First-principles data

[GGA-PBEsol] gadolinium nitride (GdN) [No. 225]: total magnetic moment per atom = 3.50 μB per atom [expt.: saturation moment per atom = 3.3 μB (0 K)]
[PET-OMat-S (machine-learned potential)] vanadium monosulfide (VS) [No. 62], (001) surface, film 11.4 angstroms in thickness: γ_surf = 0.92 J/m^2
[GGA-PBEsol] D03 Fe3Ga [No. 225], (110) surface, film 4.0 angstroms in thickness: electronic DOS in a window of about ±0.2 eV centered on the Fermi energy = 1.067 states/eV per atom, DOS spin polarization near EF = -53.17 %, maximum local spin moment = 2.577 μ_B
[PBEsol0] perovskite potassium zinc fluoride [No. 221], neutral K vacancy defect (VK), 35 atoms/cell (remark: doubtful): net spin magnetisation per cell = 0.250 μ_B, maximum local spin moment = 0.015 μ_B
[GGA-PBE] AlGaInSb3 [No. 156]: V/N = 32.2 Å³/atom
[PBE+D3(BJ)] BiSbSe2Te [No. 160], two-dimensional structure, 3 monolayers: IP = 5.25 eV
[GFN1-xTB (tight binding)] AlGaIn2P4 [No. 6]: Debye temperature (elastic) = 327.3 K
[MACE-MPA-0 (machine-learned potential)] InGaAl2N4 [Pm], neutral N interstitial, 32-atom cell, from the pure elements: E_form = 2.53 eV
[LDA] iridium oxide (IrO2) [No. 136], F at the O position (FO), 1-in-16 replacement (remark: doubtful: it includes the strain energy of another functional's geometry): substitutional energy = 0.76 eV
[LDA] CLi4SrTe [No. 160], (11-20) surface, film 8.5 angstroms in thickness (remark: doubtful: the cells may differ in a second way, such as a distortion that only some of them made, so their differences needn't come from the stated change): γ_surf = 0.43 J/m^2
[PET-OMAD-S (machine-learned potential)] Cd3Nb2Sb4 [No. 215]: ΔEf = 0.24 eV per atom
[GGA-PBEsol] zinc-blende ZnS [F-43m], (110) surface, 5.7 Å film: IP = 5.98 eV [expt.: ionisation energy = 7.5 eV ((110) face, photoemission)]